formula & space group & system & method & result & experiment \\
\hline
Ti$_4$CrWAl$_4$ & P4/m & - & r²SCAN & magnetization M 0.31 μ_B/atom & - \\
AgCu$_6$In & P$\bar{6}$m2 & - & PET-MAD-S 1.6 (machine-learned potential) & single-crystal elastic constant C44 40.78 GPa; ν (Hill average) 0.378; v$_L$ (polycrystal) 4.108 km/s; polycrystalline shear wave velocity 1.819 km/s; Debye temperature derived from elastic moduli 257.4 K & - \\
BaInSnH & P3m1 & - & B3LYP & calculated bandgap energy 1.14 eV & - \\
Ba$_2$CaMgPb$_2$ & Pmc2$_1$ & 1/1 superlattice & r²SCAN & volumetric mass density 5.756 g cm⁻³; average nearest-neighbor distance ⟨d$_{NN}$⟩ 3.316 Å; unit cell dimension a 5.200 Å; b lattice parameter 9.533 Å; c 8.770 Å; mean separation ⟨d⟩ between calcium and its 4 closest neighbors 3.252 Å & - \\
LaCmBr3Cl3 & P-6 & 1 + 1 superlattice & HSE06 & calculated bandgap energy 4.98 eV & - \\
Mg$_4$TiIn & Amm2 & - & PBEsol & magnetization M 0.24 μ_B/atom & - \\
PdSn4 & Ccce & - & SCAN & volume 23.9 Å3/atom & volume 23.55 Å³/atom (diffraction) \\
SnPbTe$_2$ & P$\bar{3}$m1 & 1/1 superlattice & PET-MAD-S 1.6 (machine-learned potential) & volume 34.3 Å3/atom & - \\
SnAsSe3 & - & sheet, two layers, parallel, Se over Se & r²SCAN+D3(BJ) & unit cell dimension a 3.837 Å; average nearest-neighbor distance ⟨d$_{NN}$⟩ 2.699 Å; height difference Δz between the highest and lowest atoms 16.84 Å; vertical separation of the two layer centers 10.21 Å & - \\
CaRhSiN & P4/nmm & - & HISS & average DOS within approximately ±0.4 eV of the Fermi level 0.099 states/eV per atom & - \\
InGaSe2 & - & sheet, two layers, turned 180°, Se over a hollow & SCAN & calculated smallest direct gap 1.402 eV & - \\
Pd$_4$Ag$_2$ZnHg & P4/mmm & 1/1 superlattice & MACE-MPA-0 (machine-learned potential) & enthalpy of formation -0.21 eV per atom & - \\
WRh$_2$Ni & I4/mmm & - & PBEsol & volume 13.2 Å3/atom & - \\
OsAl$_2$ & Pnma & - & HSE06 & average DOS within approximately ±0.4 eV of the Fermi level 0.222 states/eV per atom & - \\
TaPd3 & Pmmn & - & MACE-MPA-0 (machine-learned potential) & enthalpy of formation -0.47 eV per atom & TaPd3 (I4/mmm): formation enthalpy -144.4 kJ/mol (direct synthesis calorimetry at 1473 K) \\
Mg$_2$SnGeO$_6$ & C2/m & 1/1 superlattice & GW (G0W0 from r²SCAN) & calculated bandgap energy 4.63 eV & - \\
Ag$_2$AlGaO$_4$ & R$\bar{3}$m & 2/2 superlattice & MACE-MPA-0 (machine-learned potential) & enthalpy of formation -1.73 eV per atom & - \\
NiPtGe$_4$ & P2$_1$2$_1$2 & 2/2 superlattice & SG4 & average DOS within approximately ±0.4 eV of the Fermi level 0.369 states/eV per atom & - \\
InBiV$_2$O$_8$ & P2/c & 2/2 superlattice & HSE06 & calculated bandgap energy 2.59 eV & - \\
Ti$_3$SnN & Cmcm & - & PBEsol & calculated bandgap energy 0.00 eV & - \\
V$_3$Mo$_3$Sn$_2$ & R$\bar{3}$ & 2/2 superlattice & r²SCAN & volume 15.7 Å3/atom & - \\
ZrNiGe & Pnma & - & r²SCAN & volumetric mass density 7.928 g cm⁻³; average nearest-neighbor distance ⟨d$_{NN}$⟩ 2.520 Å; unit cell dimension a 6.561 Å; b lattice parameter 3.878 Å; c 7.329 Å; mean separation ⟨d⟩ between nickel and its 4 closest neighbors 2.450 Å & a = 6.553, b = 3.883, c = 7.36 Å (quoted from experiment, on the paper's own axes) \\
TaMoVCrC$_2$ & Pm & 1/1 superlattice & AM05 & average DOS within approximately ±0.4 eV of the Fermi level 0.669 states/eV per atom & - \\
TiMoCu & P4/nmm & - & r²SCAN & average DOS within approximately ±0.4 eV of the Fermi level 0.522 states/eV per atom & - \\